Calculated properties

Q: What does r²SCAN give for rhombohedral MgPbS₂ in R3̄m?
A: The average volume per atom is 22.0 Å^3/atom.

Task: estimate the PET-MAD-S 1.6 (machine-learned potential) result for cubic Sr₂Ir in Fm3̄m.
Answer: average volume per atom 31.2 Å^3/atom

Q: What does PET-OMat-S (machine-learned potential) give for triclinic FeCo₄Pd₃B₈ in P1?
A: The average volume per atom is 8.8 Å^3/atom.

Q: What does GGA-PBEsol give for monoclinic Hg₂MgBe₂Se₃Te₂ in Cm?
A: The average volume per atom is 25.1 Å^3/atom.

Task: estimate the GGA-PBEsol result for Zr8N2O in C2/m.
Answer: average volume per atom 17.0 Å^3/atom

Task: estimate the PET-OMat-S+D3(BJ) (machine-learned potential) result for monoclinic In₂AlGa₂As₄Sb in Cm.
Answer: average volume per atom 26.2 Å^3/atom

Task: estimate the GGA-PBEsol result for hexagonal Ti₂In in P6₃/mmc.
Answer: average volume per atom 17.9 Å^3/atom

Q: What does r2SCAN+D3(BJ)-ATM give for tetragonal Hf₂O in P4₂/mnm?
A: The average volume per atom is 15.3 Å^3/atom.

Task: estimate the r²SCAN result for monoclinic In₄GaAs₅ in Cm.
Answer: average volume per atom 27.3 Å^3/atom

Task: estimate the r²SCAN result for NaReO4 in I41/a.
Answer: average volume per atom 13.7 Å^3/atom

Task: estimate the EAM (force field) result for rhombohedral PtAg₂Cu₃ in R3m.
Answer: average volume per atom 14.2 Å^3/atom

Task: estimate the MACE-MPA-0 (machine-learned potential) result for monoclinic Al₂Ge₂O₇ in P2₁/c.
Answer: average volume per atom 11.8 Å^3/atom
As measured, Al2Ge2O7 (C2/c) has a volume of 11.39 Å³/atom (diffraction).